Computed values

| crystal | space group | observed | method | result |
|---|---|---|---|---|
| double perovskite GdO6RuSr2 | - | - | r2SCAN | density ρ 6.30 g/cm³; energy relative to competing phases -15 meV per atom; atomization energy per atom 5.78 eV atom⁻¹ |
| Fe2O6ThU | Pmc2_1 | - | r2SCAN+U | elastic shear modulus 56 GPa; Young's modulus 151 GPa |
| YNi3Ga2 | P6/mmm | volume = 14.99 Å³/atom (diffraction) | r2SCAN | atomic volume 14.7 Å3/atom |
| F6SiSr | Fm-3m | - | r2SCAN | density ρ 2.77 g/cm³; energy relative to competing phases 42 meV per atom; atomization energy per atom 5.23 eV atom⁻¹ |
| SSiTe | R-3 | - | HSE06 | calculated energy gap 2.82 eV |
| GaNV3 | Cmcm | - | r2SCAN | density ρ 6.64 g/cm³; energy relative to competing phases 4 meV per atom; atomization energy per atom 5.10 eV atom⁻¹; density of states at the Fermi energy 0.49 per eV per atom |
| B2Ni13Tb3 | P6/mmm | - | PBE | formation energy from the elements -0.43 eV atom⁻¹ |
| MnCoAl2 | I4/mmm | - | r2SCAN | atomic volume 12.5 Å3/atom |
| Cl6MoNi | C2 | - | r2SCAN+U | density ρ 3.03 g/cm³; energy relative to competing phases 3 meV per atom |
| ordered FrI0.6Br0.2Cl0.2 | P4mm | - | r2SCAN+rVV10 | density ρ 5.98 g/cm³; energy relative to competing phases 14 meV per atom |
| SrOsO4(OH)2 | P1 | - | r2SCAN | density ρ 4.41 g/cm³; energy relative to competing phases 23 meV per atom; atomization energy per atom 4.65 eV atom⁻¹ |
| La4O4Se3 | Amm2 | - | r2SCAN | elastic shear modulus 32 GPa; Young's modulus 84 GPa |